{"compound": "TaNi6Ge3Si3", "space_group": "P-6m2", "method": "LDA", "remark": "doubtful: the average over energy may be far from the value at the Fermi level itself, and can even change the other way", "density of states within about 0.4 eV of the Fermi level [states/eV per atom]": 0.531}
{"compound": "Ga3As2Sb", "space_group": "Pm", "method": "r²SCAN", "calculated smallest direct gap [eV]": 0.225}
{"compound": "Ti2SiGe3", "space_group": "C2", "system": "+1% strain applied along the [001] axis", "method": "r²SCAN", "longest distance from Ge to its first shell of neighbours [Å]": 2.876, "mean transverse strain [%]": -0.231}
{"compound": "W2Ta2Ge3Si5", "space_group": "Pm", "method": "SevenNet-0 (machine-learned potential)", "lowest optical phonon at the zone centre (negative if imaginary) [cm⁻¹]": 63.24}
{"compound": "WNi2Si3", "space_group": "Pmc2_1", "method": "PBE", "energy of formation [eV/atom]": -0.40}
{"compound": "SnWTe4", "space_group": "P3m1", "method": "rev-vdW-DF2", "energy of formation [eV/atom]": 0.12}
{"compound": "cubic rhenium trioxide", "system": "biaxially strained by +1.5% in the (110) plane, cell otherwise fixed", "method": "WC", "remark": "doubtful", "density of states within about 0.2 eV of the Fermi level [states/eV per atom]": 0.226}
{"compound": "boron nitride", "space_group": "P-6m2", "system": "at 0.5 gigapascals", "method": "HSE06@PBE", "calculated band gap [eV]": 5.62, "experimental value": "BN (P-6m2) at ambient pressure: optical gap = 6.04 eV (deep-UV cryogenic micro-photoluminescence of the exciton)"}